Computed values

- tetragonal Pd6 Si1 in No. 123: PET-OMat-S (machine-learned potential) elastic stiffness coefficient c44 52.48 GPa, ν_VRH 0.364, vL (polycrystal) 4.612 km/s, speed of sound (shear waves, polycrystal) 2.135 km/s, elastic Debye temperature θD 287.5 K
- FeCo2Sn in P4/mmm: PBEsol+SOC magnetic moment 1.30 Bohr magnetons per atom; vs measured: FeCo2Sn (Fm-3m): saturation moment per atom 1.295 μB (film, 5 K, magnetometry)
- tetragonal Ni2 Pd1 Pt2 Ru1 in No. 123: PBEsol+DMFT largest screened d-shell local moment in the paramagnetic phase 0.366 μB, maximum equal-time d-shell moment 1.614 μB, m*/m_band 1.807
- Sr4MgZn3 in P4/mmm: PET-OMAD-S (machine-learned potential) volume 29.5 Å³/atom
- InSb3S2Te4 in Pm, +2% biaxial strain in the (001) plane, other dimensions held: GW (G0W0@HSE06) computed minimum vertical band gap 1.171 eV
- Fe3Co3Pt2 in P4mm: SCAN+rVV10 (remark: doubtful: it includes the strain energy of another functional's geometry) formation enthalpy -0.24 eV per atom
- Np4O4IBr3 in I4mm: rev-vdW-DF2 formation enthalpy -2.39 eV per atom
- cubic Al1 Ga1 Ni2 in No. 225: rMS-RPBEl computed energy gap 0.00 eV